Calculations on Ba₃Co₂O₆(O₂) (P2/m) with r²SCAN+U yield a magnetic moment of 0.00 μB/atom.

With r²SCANh, we obtain for iron germanium sulfide (I4̄2m) a calculated minimum direct band gap of 2.29 eV and a theoretical density of 3.23 g/cc. When Fe2GeS4 (Pnma) is measured, the band gap is 1.36 eV (direct).

Calculations on Pu₃Ru₂Hg (P4/mmm) with PBE yield a V/N of 21.6 Å^3/atom.

With r2SCAN, we obtain for Sr₂SiS₄ (P2₁/m) a heat of formation of -1.82 eV/atom.

Calculations on LiFeF₃ (P1̄) with PBE yield a theoretical density of 3.57 g/cc, an E_hull (compound itself excluded from the hull) of 56 meV/atom and a cohesive energy E_c of 4.32 eV/atom.

Calculations on cobalt metasilicate (P2₁) with r²SCAN+U yield a largest site-resolved magnetic moment of 2.52 Bohr magnetons, a saturation magnetization of 0.00 T and an energy of the lowest non-ferromagnetic order relative to the ferromagnetic state of -16 meV per magnetic atom.

With HSE06, we obtain for Na2CaBiH (P4/mmm) a magnetic moment of 0.00 μB/atom.

Calculations on Sr₂CoN₂ (I4/mmm) with PBE yield a largest site-resolved magnetic moment of 1.23 Bohr magnetons, a saturation magnetization of 0.21 T, an unsigned degree of spin polarisation at E_F of 12 % and an energy of the lowest non-ferromagnetic order relative to the ferromagnetic state of 8 meV per magnetic atom.

With PBEsol+DMFT at 600 K with a fixed double counting, we obtain for MnPt₂Zn (P4/mmm) (double counting: fixed, kelvin: 600) a magnetic-ion contribution to the states at the poorer edge of the DMFT gap (0 if there is no gap or a wide band sets it) of 0.0 %.

With HSE06, we obtain for potassium bromate (R3m) a calculated bandgap energy of 5.20 eV.

Calculations on MnO3 (Pm-3m) (no spin) with r²SCAN+U yield a shear elastic modulus of 113 GPa and a Young's modulus E of 288 GPa.

Calculations on Mg₉Bi₈ (R3m) with r²SCAN+rVV10 yield a V/N of 29.1 Å^3/atom.

Calculations on CuAu-I-type GaSb₀.₅As₀.₅ with r²SCAN+rVV10 yield a theoretical density of 5.49 g/cc, an E_hull (compound itself excluded from the hull) of 35 meV/atom and a cohesive energy E_c of 3.27 eV/atom.

Calculations on Ca₂ThI₆ (P3̄m1) with HSE06 yield a calculated bandgap energy of 0.77 eV.

With r²SCAN+rVV10, we obtain for Cs₃Au₃SbAs (R3m) a theoretical density of 7.18 g/cc, an E_hull (compound itself excluded from the hull) of 1 meV/atom and a cohesive energy E_c of 3.03 eV/atom.

With r2SCAN, we obtain for Li2ZnTiO4 (P4/nmm) a magnetic moment of 0.00 μB/atom.

Calculations on FeCl₂·2H₂O (Cm) with r²SCAN+U+rVV10 yield a magnetic moment of 0.00 μB/atom. In the lab, FeH4(ClO)2 (C2/m) shows a saturation moment per atom of 0.4722 μB (in a saturating field, 4 K, static-field magnetization).

Calculations on YbWO₄ (I4₁/amd) with PBE yield a magnetic moment of 0.00 μB/atom.

With an independent-particle absorption spectrum with spin-orbit coupling (PBE, with HSE06's shift), we obtain for MgInGaTe4 (I-4) (gap: HSE06, wavelength: 589, thickness: 500) a calculated blueshift of the optical absorption onset from the electronic band gap, spin–orbit effects included of 0.07 eV, a polarization-dependent absorption edge shift including spin-orbit effects of 0.06 eV, an α_SOC(589 nm) of 1.83 per μm, an upper limit of solar power conversion efficiency (PCE) for a 500 nm film with SOC included of 21.0 %, a refractive index n at 589 nm (with SOC) of 3.34 and a SOC-included refractive-index anisotropy Δn at 589 nm of 0.048.

With r2SCAN, we obtain for MgMn2Ni3Si3 (Pnma) a heat of formation of -0.45 eV/atom.

Calculations on MnCrCl₄ (P2₁2₁2) with r²SCAN+U yield a spin polarisation of the current along its most favourable direction of 0.0 %, a maximum altermagnetic spin splitting of 0.00 eV, an average altermagnetic spin splitting of 0.000 eV and an energy of the lowest non-altermagnetic order relative to the lowest altermagnetic order of -6.8 meV per magnetic atom.

Calculations on Co₄Fe₅Ge₃O₁₆ (C2) with HSE06 yield a largest site-resolved magnetic moment of 3.77 Bohr magnetons, a saturation magnetization of 0.95 T and an energy of the lowest non-ferromagnetic order relative to the ferromagnetic state of -56 meV per magnetic atom.

Calculations on Cs3FeS3 (P63/m) with r2SCAN yield a theoretical density of 3.11 g/cc and a cohesive energy E_c of 3.31 eV/atom.

Calculations on Ba₂LaNbO₆ (C2/m) with r2SCAN yield a shear elastic modulus of 43 GPa and a Young's modulus E of 115 GPa.

Calculations on hexagonal lanthanum phosphate with r2SCAN yield a heat of formation of -3.26 eV/atom. In experiments on LaPO4 (P21/c), the formation enthalpy is -1994 kJ/mol (powder, 298 K, oxide melt solution calorimetry).

Calculations on Eu₂Pd₅AuH (Amm2) with r2SCAN (remark: the magnetic order is undecided) yield a largest site-resolved magnetic moment of 6.57 Bohr magnetons, a saturation magnetization of 0.00 T, an unsigned degree of spin polarisation at E_F of 0.0 % and an energy of the lowest non-ferromagnetic order relative to the ferromagnetic state of -2 meV per magnetic atom.

Calculations on Ti₃Mo₂Os₃ (R3m) with r2SCAN yield a V/N of 14.9 Å^3/atom.

With optB86b-vdW, we obtain for SnP₂Se₆ (R3) a V/N of 25.8 Å^3/atom.

With PBE, we obtain for RbTbTe₂ (P6₃/mmc) a heat of formation of -1.39 eV/atom.

Calculations on NaFeO₃ (Pm3̄m) with r²SCAN+U yield a calculated bandgap energy of 0.00 eV.

Calculations on Cs2K4S3 (P6322) with HSE06 yield a calculated minimum direct band gap of 3.22 eV.

Calculations on manganese selenite (Cc) with r²SCAN+U yield a theoretical density of 4.60 g/cc.